First-principles data

Task: estimate the RPA@r2SCAN result for InNbRuSc in P4mm, no. 99.
Answer: formation energy -0.34 eV/atom

Q: What does PBEsol give for CoPtNi2 in P4/mmm?
A: The elastic constant C13 is 190.2 GPa, the elastic constant C33 is 329.6 GPa, the elastic constant C44 is 151.4 GPa, the largest spin moment on one atom is 1.778 μB, the magnetocrystalline anisotropy (positive for an easy axis) is -0.423 meV/atom and the magnetocrystalline anisotropy per volume (positive for an easy axis) is -5.799 MJ/m³.

Task: estimate the PBEsol result for AlHfS2 in R-3m, no. 166 (same cell size and shape as HfInS2).
Answer: theoretical band gap 0.00 eV

Task: estimate the PBEsol+DMFT result for Ta4Mo3W in P4/mmm.
Answer: largest lasting moment of a d shell in the paramagnet 0.054 μB, largest instantaneous moment of a d shell 1.731 μB and mass enhancement of the quasiparticles 1.046

Q: What does PBEsol give for CaCdO2 in P4/mmm?
A: The theoretical band gap is 0.35 eV.
In the lab, Cd0.5Ca0.5O (alloy, Fm-3m) shows an optical gap of 2.83 eV.

Q: What does HSE06 give for InMoIr2 in P4/mmm?
A: The volume is 15.5 Å³/atom.

Q: What does r2SCAN+D3(BJ) give for C8H12O4 in P-1, no. 2?
A: The volume is 7.9 Å³/atom.
Experiment gives it a volume of 8.83 Å³/atom (296 K, diffraction).

Q: What does MACE-MPA-0 (machine-learned potential) give for Al2AsGe2PSr4 in Pm, no. 6?
A: The volume is 29.5 Å³/atom.

Q: What does PBEsol give for NbS in P-6m2, no. 187 ((10-10) in-plane biaxial strain of -1%)?
A: The volume is 15.0 Å³/atom.
In experiments on unstrained NbS (P-6m2), the volume is 15.55 Å³/atom (diffraction).

Task: estimate the TM result for F9FeTi2 in P-3m1, no. 164 (remark: doubtful: it includes the strain energy of another functional's geometry).
Answer: formation energy -3.07 eV/atom

Q: What does HSE06+D3 give for Sc6SnTe10 in R-3m, no. 166 ((0001) in-plane biaxial strain of -1.5%)?
A: The volume is 29.8 Å³/atom.

Q: What does r2SCAN give for Ga2GeO5 in Pnnm, no. 58 (P = 20 GPa)?
A: The lattice constant a is 7.632 Å, the lattice constant b is 8.019 Å, the lattice constant c is 5.743 Å, the density is 5.520 g/cm³, the mean distance to the nearest neighbour is 1.769 Å and the shortest distance from Ga to its first shell of neighbours is 1.831 Å.
As measured, Ga2GeO5 (Pnnm) at ambient pressure has a density of 4.98 g/cm³.

Q: What does PET-OMAD-S (machine-learned potential) give for Mg2CdHg2Te5 in C2221?
A: The formation energy is -0.45 eV/atom.

Task: estimate the optB88-vdW result for In5H9 in I4mm.
Answer: volume 17.4 Å³/atom

Q: What does HSE06 give for Ba2FeNZn in P4/mmm, no. 123 (remark: not the ground state; doubtful)?
A: The theoretical band gap is 0.00 eV.

Q: What does MACE-MPA-0 (machine-learned potential) give for Al2GeO7Sn in Cm, no. 8?
A: The volume is 11.9 Å³/atom.

Task: estimate the LDA result for La2Zn17 in R-3m, no. 166.
Answer: density of states within about 0.4 eV of the Fermi level 0.273 states/eV per atom

Q: What does PET-MAD-S 1.6 (machine-learned potential) give for Ag2O in R-3m (+2.4% biaxial strain in the (0001) plane)?
A: The energy relative to the unstrained cell is 4.181 meV/atom and the mean in-plane stress, positive in tension is 1.856 GPa.

Q: What does LDA give for InMg5Ni in P4/mmm, no. 123 (under biaxial strain of +1.5% in the (001) plane, other dimensions fixed)?
A: The density of states within about 0.2 eV of the Fermi level is 0.409 states/eV per atom.

Task: estimate the PET-MAD-S 1.6 (machine-learned potential) result for Br5ClCs2Hf in I4mm, no. 107.
Answer: elastic constant C44 7.96 GPa, Poisson's ratio (Hill average) 0.273, longitudinal speed of sound in a polycrystal 2.081 km/s, transverse speed of sound in a polycrystal 1.162 km/s and elastic Debye temperature 117.2 K

Task: estimate the r2SCAN result for C5Nb2Ta2 in Cm, no. 8 ((001) in-plane biaxial strain of +1.2%).
Answer: volume 12.3 Å³/atom

Q: What does GW (G0W0@PBE) give for AgF2H in R-3m, no. 166 (P = 8 GPa)?
A: The theoretical band gap is 3.43 eV.

Q: What does LDA (VWN) give for Bi2GeLa in P4/mmm, no. 123 (remark: doubtful)?
A: The density of states within about 0.2 eV of the Fermi level is 0.686 states/eV per atom and the mean Fermi velocity is 6.313 10⁵ m/s.

Q: What does PET-OMat-S (machine-learned potential) give for C2CrHfN2Ti2 in Cm, no. 8 (Cm site ordering, fraction of unlike pairs = 42%)?
A: The energy relative to the Cm order with 29% unlike pairs is -12.65 meV/atom.

Q: What does WC give for GaRh3 in Fm-3m, no. 225 (remark: doubtful; without LO-TO splitting)?
A: The highest zone-center phonon is 192 cm-1.

Task: estimate the M06-HF result for CdF6MgTl2 in P4/mmm, no. 123 (P = 6 GPa).
Answer: theoretical smallest direct gap 11.66 eV

Q: What does GLLB-SC give for PbS in P63mc, no. 186 ((0001) in-plane biaxial strain of -2%)?
A: The theoretical smallest direct gap is 1.296 eV.
When unstrained PbS (rocksalt, Fm-3m) is measured, the smallest direct gap is 0.41 eV (300 K, direct).

Task: estimate the r2SCAN+rVV10 result for MoW in Cmm2, no. 35 ((001) in-plane biaxial strain of +1%).
Answer: density of states within about 0.2 eV of the Fermi level 0.504 states/eV per atom

Q: What does BEEF-vdW give for Au7Ru in I4/mmm, no. 139 (remark: doubtful: it includes the strain energy of another functional's geometry)?
A: The formation energy is 0.28 eV/atom.

Task: estimate the HSE06 result for C6HfMo2V4Zr in Pm, no. 6 (same cell size and shape as HfZrTa4Mo2C6).
Answer: density of states within about 0.4 eV of the Fermi level 0.348 states/eV per atom

Q: What does GLLB-SC give for 3R-CCuNS (ε_[11-20] = +0.8%, uniaxial)?
A: The hole mass (harmonic mean over directions) is 0.728 m_e.

Task: estimate the r2SCAN result for Au2Ba3P4Zn2 in P-3m1, no. 164.
Answer: density of states within about 0.4 eV of the Fermi level 0.147 states/eV per atom